Simulation summary

With revPBE, we obtain for rhodochrosite (MnCO₃) (#167) a largest spin moment on one atom of 4.394 μB. Experimentally, it has an ordered moment of 5 μB (calcite, for Mn). With HSEsol, we obtain for Mn2Sb2Te5 (P-3m1) (+3% shear strain between [1-100] and [0001]) a largest spin moment on one atom of 4.484 μB. Calculations on Mn4PtHg (Pmc21) with DFT-PBE yield a largest spin moment on one atom of 3.500 μB. With hybrid DFT (HSE06), we obtain for LiFePO₄ (#62) (remark: not the ground state) a largest spin moment on one atom of 3.700 μB. As measured, LiFePO4 (Pnma) has an ordered moment of 3.93 μB (olivine, single crystal, for Fe, 10 K, single-crystal neutron diffraction).